{"formula": "In6N3PAs2", "sg": "#157", "xc": "DFT (PBEsol)", "remark": "without LO-TO splitting", "top zone-centre optical mode [cm-1]": 490}
{"formula": "rocksalt cadmium sulfide", "case": "-1% biaxial strain in the (110) plane", "expt.": "CdS (F-43m): highest zone-centre phonon 246 cm⁻¹ (film, 4.1 nm, 100 K, in situ resonant Raman)", "xc": "DFT (PBEsol)", "remark": "without LO-TO splitting", "top zone-centre optical mode [cm-1]": 165}
{"formula": "ordered BaZn2Al0.5Ga0.5In", "sg": "#38", "xc": "PET-MAD-S 1.6 (machine-learned potential)", "remark": "without LO-TO splitting", "top zone-centre optical mode [cm-1]": 219}
{"formula": "Gd2B", "sg": "#166", "xc": "SevenNet-l3i5 (machine-learned potential)", "remark": "without LO-TO splitting", "top zone-centre optical mode [cm-1]": 313}
{"formula": "ordered Hg0.2Cd0.8S0.2Te0.8", "sg": "#160", "case": "+0.8% biaxial strain in the (0001) plane", "xc": "DFT (r2SCAN)", "remark": "without LO-TO splitting", "top zone-centre optical mode [cm-1]": 264}
{"formula": "CuScSn", "sg": "#186", "xc": "PET-OMAD-S (machine-learned potential)", "remark": "without LO-TO splitting", "top zone-centre optical mode [cm-1]": 245}
{"formula": "ordered GaAs0.25P0.25Sb0.5", "sg": "#82", "case": "+1.5% uniaxial strain along [100], other dimensions held", "xc": "hybrid DFT (HSE06)", "remark": "without LO-TO splitting", "top zone-centre optical mode [cm-1]": 338}
{"formula": "Cd2Pb2SnS5", "sg": "#160", "xc": "PET-OMat-S+D3(BJ) (machine-learned potential)", "remark": "without LO-TO splitting", "top zone-centre optical mode [cm-1]": 270}